First-principles data

Task: estimate the r²SCAN result for TiNb<sub>3</sub>O<sub>6</sub> (space group R-3, No. 148).
Answer: calculated band gap 0.71 eV

Task: estimate the HSE result for NaInO<sub>2</sub> (sodium indate) (space group R-3m, No. 166).
Answer: calculated band gap 3.65 eV
When it is measured, the band gap is 3.9 eV (powder).

Task: estimate the HSE result for Rb<sub>2</sub>Te<sub>5</sub> (space group C2/m, No. 12).
Answer: calculated minimum direct band gap 1.09 eV

Q: What does r²SCAN give for cubic perovskite BaNbO3 (space group Pm-3m)?
A: The volume is 13.8 Å^3/atom.
When it is measured, the volume is 13.18 Å³/atom (diffraction).